Cu2S3Si [Cmc2_1, No. 36], +2% strain along [100], no Poisson relaxation | r2SCAN meta-GGA | calculated min. direct gap 1.783 eV; vs expt.: unstrained Cu2S3Si (Cc): band gap = 2.56 eV (powder)
h-N3W2 | DFT-LDA (remark: without LO-TO splitting) | highest Γ-point phonon frequency 719 cm^-1
LaTaN2O [Pmc21] | r2SCAN+rVV10 | calculated min. direct gap 1.737 eV; vs expt.: LaTaN2O (alloy, Imma): band gap = 2.0 eV (optical measurement)
wurtzite AlAs | HSE03 | calculated min. direct gap 2.346 eV; vs expt.: AlAs (zincblende, F-43m): smallest direct gap = 3.0 eV
LiScTe2 [P3m1] | DFT (PBEsol) | elastic constant C13 19.85 GPa | elastic constant C33 54.93 GPa | elastic constant C44 0.36 GPa | Poisson's ratio (Voigt–Reuss–Hill average) 0.406
ScCdGaAl [Pmmm], on the lattice of ScZnGaAl | HSE06 hybrid DFT | wavenumber of the lowest-lying optical phonon at the Brillouin zone centre (negative if imaginary) 123.6 cm^-1
Nb2Ti6VZn3 [Cmmm, No. 65], +2.4% equibiaxial strain in (001) | PET-OMat-S (machine-learned potential) | wavenumber of the lowest-lying optical phonon at the Brillouin zone centre (negative if imaginary) 52.03 cm^-1
Sc3Zr [Pm-3m, No. 221] | r2SCAN meta-GGA (remark: doubtful) | ρ(300 K) 147 micro-ohm cm
BiI6InNa2 [R3, No. 146] | HSE06 hybrid DFT | formation energy from the elements -0.9 eV atom⁻¹
NbNi2TiZn2 [P-3m1, No. 164] | r2SCAN meta-GGA | a 4.254 angstrom | length of lattice vector c 5.114 angstrom | D_calc 8.058 g/cm^3 | mean NN distance 2.490 angstrom | shortest Zn–X distance (X in the first shell) 2.457 angstrom | longest Zn–X distance (X = first-shell neighbor) 2.788 angstrom
atokite (Pd3Sn), -0.75% equibiaxial strain in (111) | DFT (PBEsol) | volume 16 A^3/atom; vs expt.: unstrained Pd3Sn (Pm-3m): volume = 15.61 Å³/atom (diffraction)
Y2Ir3Cu [R-3m] | OFR2 | average DOS within approximately ±0.2 eV of the Fermi level 0.729 states/eV per atom
2H-NbS2 [P6_3/mmc, No. 194], -2.4% equibiaxial strain in (0001) | r2SCAN+rVV10 | volume 19 A^3/atom
MgZr3 [I4/mmm, No. 139] | r2SCAN+D3(BJ) (remark: doubtful: the average over energy may be far from the value at the Fermi level itself, and can even change the other way) | average DOS within approximately ±0.2 eV of the Fermi level 0.749 states/eV per atom
HgPtTi [P4/nmm, No. 129] | optB86b-vdW | average DOS within approximately ±0.2 eV of the Fermi level 0.918 states/eV per atom
delafossite YCuO2 [R-3m] | PET-MAD-S 1.6+D3(BJ) (machine-learned potential) | volume 15 A^3/atom